DFT results

Calculations on Ag (elemental silver) [Im-3m] with TPSS yield a D(E) averaged from about 0.2 eV below to about 0.2 eV above E<sub>F</sub> of 0.287 states/eV per atom and a Fermi velocity averaged over the Fermi surface of 13.73 10⁵ m/s.
Calculations on Ruddlesden-Popper Sr<sub>2</sub>ZrO<sub>4</sub> (-4.5% equibiaxial strain in (001)) with r2SCAN yield a cell volume per atom of 14.6 Å^3/atom.
With SCAN, we obtain for Ga2 In2 S1 Se3 [P3m1] (-2% equibiaxial strain in (0001)) a hole effective mass (harmonic mean over directions) of 0.440 m0.
Calculations on MnCl<sub>3</sub> (manganese trichloride) [R-3] with LDA yield a net spin moment of 1.00 Bohr magnetons per atom.
With LDA, we obtain for ZrSSe [P63mc] (at 1 GPa) a calculated bandgap of 0.00 eV. In the lab, ZrSSe (P-3m1) shows a band gap of 1.46 eV (single crystal, n-type, approximate).
Calculations on L12 Fe3Pd [Pm-3m] with PBE yield a formation enthalpy of 0.05 eV per atom.
Calculations on elpasolite Cs2NaBiF6 [Fm-3m] with PBEsol yield a calculated bandgap of 4.91 eV.
With rigid-ion Morse (force field), we obtain for SrSnO<sub>3</sub> (strontium stannate) [P4/mbm] (-0.8% equibiaxial strain in (001)) a cell volume per atom of 13.2 Å^3/atom. Experimentally, unstrained SrSnO3 (Pnma) has a volume of 13.07 Å³/atom (diffraction).
With MACE-MPA-0 (machine-learned potential), we obtain for Li4 Mg2 Pb1 Sn1 [R-3m] (uniaxial [0001] strain of +1.5%) a strain energy E<sub>s</sub> of 0.928 meV/atom and a tension-positive uniaxial stress of 1.001 GPa.
Calculations on Al4 As5 Ga1 [Imm2] with PET-MAD-S 1.6+D3(BJ) (machine-learned potential) yield a Voigt–Reuss–Hill shear modulus of 40.32 GPa, a Young's modulus (Voigt–Reuss–Hill average) of 101.4 GPa, a ν<sub>H</sub> of 0.257, an empirically estimated Vickers hardness of 6.088 GPa, a polycrystalline longitudinal elastic wave velocity v<sub>l</sub> of 5.507 km s⁻¹ and a shear sound speed (polycrystalline) of 3.149 km s⁻¹.
Calculations on Y3AlN4 [R-3m] with LDA yield a calculated bandgap of 0.25 eV.
With r2SCAN, we obtain for MgS (magnesium sulphide) [P6<sub>3</sub>mc] (uniaxial [1-100] strain of -0.5%) a calculated min. direct gap of 4.062 eV.
With MEAM (force field), we obtain for Al7 Co2 Ni5 [P2/m] a Voigt–Reuss–Hill shear modulus of 86.89 GPa and a Young's modulus (Voigt–Reuss–Hill average) of 220.2 GPa.
With PBEsol, we obtain for tetragonal PbTiO3 [P4mm] a cell volume per atom of 12.6 Å^3/atom. In the lab, PbTiO3 (P4mm) shows a volume of 12.66 Å³/atom (90 K, diffraction).
Calculations on Co3 Ni1 Si8 [R-3m] (under 4 GPa) with GFN1-xTB (tight binding) yield a cell volume per atom of 13.6 Å^3/atom.
With LAK, we obtain for HfZrO4 [P21/c] (remark: doubtful: it includes the strain energy of another functional's geometry) a ΔE relative to Pc of 26.85 meV/atom.
Calculations on α-quartz SiO2 [P3221] with PBEsol yield a cell volume per atom of 12.9 Å^3/atom. Experiment gives it a volume of 12.56 Å³/atom (298 K, diffraction).
Calculations on Bi1 Se4 Ta1 [P-6m2] (-1.5% equibiaxial strain in (0001)) with LDA yield a D(E) averaged from about 0.2 eV below to about 0.2 eV above E<sub>F</sub> of 0.729 states/eV per atom.
With r2SCAN, we obtain for Ge3 Mo2 Si1 [Pm] (under 5 GPa) a D(E) averaged from about 0.4 eV below to about 0.4 eV above E<sub>F</sub> of 0.109 states/eV per atom.
With r2SCAN, we obtain for Ba3 O9 Ti2 Zr1 [Amm2] an a-axis lattice constant of 4.080 Å, a b-axis length of 5.748 Å, a unit cell dimension c of 17.25 Å, a crystal density of 6.098 g/cm^3 and an average nearest-neighbor distance ⟨d<sub>NN</sub>⟩ of 2.142 Å.
With LDA, we obtain for AgTaO<sub>3</sub> (silver tantalate) [R-3c] (+1.5% [0001] uniaxial strain, lateral dimensions fixed) a calculated min. direct gap of 1.750 eV.
With PBEsol, we obtain for Cu1 O6 W2 [Fm-3m] a formation enthalpy of -1.76 eV per atom.
With r2SCAN, we obtain for TiO<sub>2</sub> (titania) [C2/m] (using the ZrO<sub>2</sub> cell parameters) (remark: doubtful: a control may not isolate what it is meant to, or may not be quite as described) a hole effective mass (harmonic mean over directions) of 2.200 m0. When unstrained TiO2 (anatase, I41/amd) is measured, the hole mass is 0.8 m_e.
With PBEsol, we obtain for AgAu2 [Immm] (-4.5% biaxial strain in the (001) plane) a D(E) averaged from about 0.2 eV below to about 0.2 eV above E<sub>F</sub> of 0.291 states/eV per atom, a strain energy E<sub>s</sub> of 40.11 meV/atom and a ⟨σ<sub>∥</sub>⟩ (tension positive) of -7.756 GPa.